{"formula": "trigonal yttrium aluminum nitride (YAl₅N₆)", "sg": "#164", "case": "at the lattice parameters of YGa₅N₆", "xc": "GW (G₀W₀@PBE)", "theoretical band gap [eV]": 1.5}
{"formula": "cubic tin disulfide", "sg": "#227", "xc": "DFT-HSE06", "theoretical band gap [eV]": 2.0, "lab value": "SnS2 (P-3m1): band gap 2.34 eV (indirect absorption edge at 5-300 K)"}
{"formula": "monoclinic magnesium cadmium zinc selenide (Mg₂CdZnSe₄)", "sg": "#6", "case": "uniaxially strained by +2% along [100]", "xc": "revPBE", "theoretical band gap [eV]": 1.5}
{"formula": "tetragonal barium titanium lead oxide (Ba₂TiPbO₆)", "sg": "#123", "case": "P = 7.5 GPa", "xc": "DFT-PBEsol", "theoretical band gap [eV]": 0.4}